Q: What does r²SCAN give for HfCoSi [Pnma]?
A: The max. atomic moment is 0.80 μB, the net magnetization is 0.22 T, the spin polarization ratio at the Fermi energy (absolute value) is 16 % and the energy of the lowest non-ferromagnetic order relative to the ferromagnetic state is 17 meV per magnetic atom.

Task: estimate the G0W0 from r2SCAN result for FeTiTaO6 [P42nm].
Answer: G0W0/r2SCAN lowest spin-allowed direct bandgap 3.16 eV, exchange splitting of the conduction band minimum from G0W0 on top of r2SCAN 0.00 eV, QP gap Eg from r2SCAN-based G0W0 3.14 eV and valence band edge spin splitting (G0W0 on r2SCAN) 0.00 eV

Task: estimate the r²SCAN result for RuIr [P-6m2, no. 187].
Answer: density ρ 17.58 g/cm^3, energy above the lowest-energy combination of other phases 21 meV atom⁻¹, cohesion energy 6.74 eV atom⁻¹ and electronic DOS g(EF) 0.88 per eV per atom

Task: estimate the r²SCAN result for TiW [Cmmm, no. 65].
Answer: E_form 0.01 eV atom⁻¹

Q: What does r²SCAN give for Nd2Fe17N3 [R-3m, no. 166] (remark: 4f levels left out)?
A: The calculated band gap is 0.00 eV.

Q: What does diffusion Monte Carlo on cohesion (with LDA's fixed nodes) give for RbSe4 [Pbcm]?
A: The E_coh (DMC) is 2.671 eV atom⁻¹.

Q: What does r²SCAN give for layered perovskite NaLaTiO4?
A: The E_form is -3.24 eV atom⁻¹.

Experimentally, NiSi (Pnma) has a volume of 12.10 Å³/atom (diffraction).
Task: estimate the r²SCAN result for MnP-type nickel monosilicide.
Answer: cell volume per atom 11.9 Å³/atom

Q: What does PBEsol+DMFT at 1200 K, paramagnetic give for Sr2NiNbO6 [I4/m, no. 87] (double counting: following, bands: pbesol, kelvin: 1200)?
A: The Eg (DMFT, paramagnetic) is 0.0 eV, the DMFT mass enhancement is 2.56, the DMFT Sommerfeld coefficient Cel/T per formula unit is 13.8 mJ/(mol K²), the maximum single-axis long-lived local moment of the paramagnetic phase from DMFT is 0.97 μB and the largest equal-time local moment ⟨m_z²⟩^(1/2) from dynamical mean-field theory (DMFT) is 1.378 μB.

Task: estimate the r²SCAN result for the Ga2Hf5N3 (01-18) surface [R-3m, no. 166].
Answer: surface formation energy 1.92 J m⁻²

Q: What does r²SCAN give for Fe6CoGe [R-3m, no. 166]?
A: The density ρ is 8.21 g/cm^3, the energy above the lowest-energy combination of other phases is 27 meV atom⁻¹, the cohesion energy is 4.65 eV atom⁻¹ and the electronic DOS g(EF) is 0.46 per eV per atom.

Q: What does r2SCAN+rVV10 give for Rb2In2As2O [C2/m]?
A: The bulk modulus is 32 GPa.

Q: What does r²SCAN give for Y2GaAs [Cmcm]?
A: The magnetic moment is 0.00 μB/atom.

Task: estimate the diffusion Monte Carlo on cohesion (with LDA's fixed nodes) result for calcium nitride (Ca3N2) [R-3c, no. 167].
Answer: E_coh (DMC) 3.90 eV atom⁻¹

Q: What does G0W0 from r2SCAN give for Al2Si2O7 [C2/c, no. 15]?
A: The calculated minimum direct band gap (G0W0+SOC) is 8.88 eV and the smallest vertical gap minus band gap by single-shot GW including spin-orbit effects is 0.00 eV.

Q: What does r2SCAN+rVV10 give for Fe3GaSi2 [P2_12_12_1, no. 19]?
A: The density ρ is 7.04 g/cm^3, the energy above the lowest-energy combination of other phases is 65 meV atom⁻¹, the cohesion energy is 4.75 eV atom⁻¹ and the electronic DOS g(EF) is 0.46 per eV per atom.